DFT results

ZrGeO4 (space group I41/a), -1.6% biaxial strain in the (100) plane | DFT (LDA) | average volume per atom: 10.1 Å³/atom; vs lab value: unstrained ZrGeO4 (I41/a): volume = 10.41 Å³/atom (diffraction)